monoclinic ordered Mg0.25Zn0.75O in Pm, #6, [001]–[100] shear strain: +2.25% by GW (G0W0@PBE) → calculated band gap 2.80 eV [measured: Mg0.25Zn0.75O (alloy, wurtzite, P63mc): band gap 3.8 eV (film, 300 K, optical absorption)]
Hf5ZrN6 in P-62m, +2.25% uniaxial strain along [0001] by WC → calculated band gap 0.00 eV
AlGaN2 in P3m1 by PBEsol → calculated band gap 2.84 eV
Ba2SnZrO6 in P4/mmm by HSE06 → calculated band gap 4.02 eV [measured: BaZr0.5Sn0.5O3 (alloy, Pm-3m): band gap 4.2 eV (UV-vis diffuse reflectance at room temperature)]
orthorhombic In3GaP3Sb in Pmm2, #25 by rSCAN → calculated band gap 0.19 eV
GeHfO3 in Pm-3m by HSE06 → calculated band gap 2.63 eV
trigonal GaAlB2N4 in P3m1, #156 by GW (G0W0@PBE) → calculated band gap 4.88 eV
hexagonal HfWN2 in P-6m2, #187, uniaxial [0001] strain of -2.4%, laterally clamped by revPBE → calculated band gap 0.00 eV
hexagonal YCl3 in P63/m, #176, -0.8% uniaxial strain parallel to [0001] by HSE06@PBE → calculated band gap 5.40 eV
CuCd2GaS4 in I-42m, -1.2% biaxial strain in the (100) plane by HSE06 → calculated band gap 1.79 eV
W3Mo2 in Fmmm by revPBE → calculated band gap 0.00 eV
monoclinic ordered Si0.5Ge0.5 in Pm, #6 by GFN1-xTB (tight binding) → calculated band gap 0.15 eV [measured: Si0.5Ge0.5 (alloy, amorphous): optical gap 1.45 eV (film, hydrogenated a-Si,Ge:H, about 50 at.% Ge, glow discharge, Tauc plot)]
HfTi3O8 in Cmmm by HSE06 → calculated band gap 3.44 eV
cubic perovskite BaTiO3, +0.5% uniaxial strain parallel to [110] by PBE0 → calculated band gap 3.86 eV [measured: unstrained BaTiO3 (Pm-3m): band gap 3.41 eV (thermal gap from high-temperature equilibrium conductivity (above 600 C), conductivity minimum vs PO2)]
zinc-blende HgSe by PBE0 → calculated band gap 0.53 eV [measured: band gap 0.0 eV (zero-gap material)]
monoclinic HfO2 by MS2 → calculated band gap 4.10 eV [measured: band gap 6.0 eV (monoclinic, approximate)]
rhombohedral InAl5N6 in R3, #146 by PBEsol → calculated band gap 2.90 eV
rhombohedral Ga7NSb6 in R3m, #160 by r²SCAN+SOC → calculated band gap 0.00 eV
VGeSi in F222, +2.4% biaxial strain in the (010) plane, other dimensions held by LDA → calculated band gap 0.00 eV
tetradymite-type Sb2SeTe2, +0.75% (0001) biaxial strain by HSE06 (remark: doubtful: the step to a band edge, which was taken from another method's bands, may not hold here) → calculated band gap 0.00 eV [measured: unstrained Sb2SeTe2 (R-3m): band gap 0.34 eV (296 K, optical transmission)]
CdI2-type SiS2 by LDA → calculated band gap 1.19 eV
FePt2Ni in P4/mmm, -2% uniaxial strain along [001] by PBEsol → calculated band gap 0.00 eV
orthorhombic LiLa4AuO8 in Cmmm, #65 by PBE → calculated band gap 1.77 eV
orthorhombic PbH2 in Pnma, #62 by PBEsol → calculated band gap 0.72 eV